Calculated properties

| formula | symmetry | system | experiment | method | remark | result |
|---|---|---|---|---|---|---|
| ordered SnS₀.₅Se₀.₅ | Pmn2₁ | - | - | PBEsol | doubtful: it includes the strain energy of another functional's geometry | formation energy -0.46 eV per atom |
| Ba2 O6 S1 Zn1 | Fm3̄m | - | - | PBE | without LO-TO splitting | highest zone-center phonon frequency 606 cm⁻¹ |
| Ruddlesden-Popper Ba2PbO4 | I4/mmm | - | optical gap = 1.45 eV (from a Tauc plot, at an unstated temperature, by diffuse reflectance, on a powder) | GW (G0W0@PBE) | - | calculated band gap 1.89 eV |
| Al2 Ba1 O6 Ti1 | R32 | - | - | r2SCAN | - | calculated smallest direct gap 1.896 eV |
| Nb3 S4 Se2 | - | nanosheet | - | PBE | doubtful | work function 5.83 eV |
| RbAsF6 | R-3 | - | - | GW (G0W0@PBE) | - | calculated band gap 9.80 eV |
| ordered ZrGe₀.₅Si₁.₅ | C2/m | - | - | PBE | - | lattice constant a 14.88 Å; lattice constant b 3.732 Å; lattice constant c 7.434 Å; density 5.459 g/cm³; mean distance to the nearest neighbour 2.586 Å; β of the conventional cell 90.01 ° |
| HfMoS5 | I4mm | at 3 GPa | - | LAK | - | density of states within about 0.2 eV of the Fermi level 0.480 states/eV per atom |
| ordered Ge₀.₁₂₅Si₀.₈₇₅C | P3m1 | -1.5% uniaxial strain along [0001] | - | GFN1-xTB (tight binding) | - | hole mass (harmonic mean over directions) 0.889 m_e; energy relative to the unstrained cell 3.398 meV/atom; uniaxial stress, positive in tension -6.370 GPa |
| As1 In4 N3 | P4̄3m | +2.25% uniaxial strain along [111] | - | PBE | - | calculated band gap 0.00 eV |
| Co1 Mn1 Ni2 | Pmmm | -2.4% biaxial strain in the (001) plane, other dimensions held | - | PW91 | not the ground state | density of states within about 0.2 eV of the Fermi level 1.331 states/eV per atom; mean Fermi velocity 1.956 10⁵ m/s; spin polarisation near the Fermi level 7.69 %; largest spin moment on one atom 2.331 μB |
| In4 N1 Sb3 | P4̄3m | - | - | PBE | - | volume 30.0 Å³ per atom |
| CdSiAs2 | R3m | +2.4% biaxial strain in the (0001) plane | - | PBEsol | - | strain normal to the (0001) plane -1.678 % |
| ScAlN2 | P4/mmm | - | - | SevenNet-l3i5 (machine-learned potential) | - | volume 10.2 Å³ per atom |
| Bi2 Se1 Te2 | R3m | - | Bi2 Se1 Te2 (kawazulite, R-3m): density = 8.08 g/cm³ (calculated from X-ray cell) | r2SCAN+D3(BJ) | - | density 7.628 g/cm³; mean distance to the nearest neighbour 3.018 Å; lattice constant a 4.316 Å; lattice constant c 30.45 Å; shortest distance from Bi to another atom 2.892 Å |
| MgLi2 | Fd-3m | +2% biaxial strain in the (001) plane | - | LDA | without LO-TO splitting | highest zone-center phonon frequency 533 cm⁻¹ |
| In2AuCl3 | P-3m1 | at 1.5 GPa | - | RPBE | - | calculated smallest direct gap 1.247 eV |
| ordered Ni₃Ge₀.₅Si₀.₅ | P4/mmm | -2% biaxial strain in the (001) plane | - | PBEsol | - | energy relative to the unstrained cell 9.121 meV/atom; mean in-plane stress, positive in tension -7.283 GPa |
| Cd1 Co1 F4 | Cmmm | spins ferromagnetic | - | PBEsol | - | formation energy -1.86 eV per atom |
| Al6 Cu1 Ru5 | Cmmm | -2.4% uniaxial strain along [001] | - | PBEsol | - | volume 13.0 Å³ per atom |
| Ni2 Pd1 Pt1 Si4 | Pm | - | - | PBE | - | formation energy -0.53 eV per atom |
| BaSrZrSnO6 | F-43m | +1.6% biaxial strain in the (001) plane | - | HSE06@PBE | - | calculated band gap 5.89 eV |
| Lu1 O3 Y1 | P6₃/mmc | -3.6% uniaxial strain along [0001] | - | PBEsol | - | lattice constant a 3.669 Å; lattice constant c 12.16 Å; density 7.309 g/cm³; mean distance to the nearest neighbour 2.160 Å; shortest distance from Lu to its first shell of neighbours 2.118 Å; longest distance from Lu to its first shell of neighbours 2.130 Å |
| Pb2SeTe | P-4m2 | - | - | PBE+U | - | volume 44.8 Å³ per atom |